Task: estimate the rev-vdW-DF2 result for 6R-tantalum disulphide (space group R3m).
Answer: V/N 19.0 Å³/atom
Measurements on TaS2 (Fmm2) find a volume of 35.06 Å³/atom (diffraction).

Task: estimate the r²SCAN result for orthorhombic Gd<sub>2</sub>NiZn<sub>3</sub> (space group Pmm2).
Answer: total magnetic moment per atom 2.48 Bohr magnetons per atom

Task: estimate the SCAN result for trigonal KMnVF<sub>6</sub> (space group P312) ((0001) plane strained biaxially by -3%).
Answer: highest spin moment of any atom 4.607 μ_B

Q: What does LDA give for rhombohedral SnNS<sub>3</sub> (space group R-3)?
A: The density of states N(E) averaged over approximately E<sub>F</sub> ± 0.2 eV is 0.252 states/eV per atom.

Task: estimate the GFN1-xTB (tight binding) result for rhombohedral SnSi<sub>5</sub>C<sub>6</sub> (space group R3) (-3% [0001] uniaxial strain).
Answer: V/N 11.3 Å³/atom

Q: What does r²SCAN give for Ti2Mo2C3 (space group R3m) (remark: doubtful: it includes the strain energy of another functional's geometry)?
A: The formation energy per atom is -0.48 eV atom⁻¹.

Task: estimate the GGA-PBEsol result for triclinic Co<sub>2</sub>NiIr<sub>2</sub>Al<sub>5</sub> (space group P-1) (P-1-ordered).
Answer: V/N 12.3 Å³/atom

Q: What does PET-OMat-S (machine-learned potential) give for hexagonal La<sub>12</sub>PdAuIn<sub>4</sub> (space group P-62m) ((0001) plane strained biaxially by -2.25%)?
A: The V/N is 32.2 Å³/atom.

Q: What does optB88-vdW give for Zr3NiLiCuAl3 (space group P-62c) (at 6 GPa)?
A: The density of states N(E) averaged over approximately E<sub>F</sub> ± 0.4 eV is 0.624 states/eV per atom.

Task: estimate the PET-OMat-S (machine-learned potential) result for Zr5IrIn4 (space group P4/mmm).
Answer: bulk modulus 101 GPa

Task: estimate the PBEsol+DMFT result for orthorhombic TaNi<sub>3</sub> (-1% [100] uniaxial strain).
Answer: maximum long-time d-shell magnetic moment in the paramagnetic phase 0.061 μ_B, largest instantaneous d-shell magnetic moment 1.035 μ_B and quasiparticle mass enhancement 1/Z 1.260

Q: What does GGA-PBEsol give for rhombohedral BeCu<sub>4</sub>S<sub>5</sub> (space group R3m)?
A: The V/N is 16.3 Å³/atom.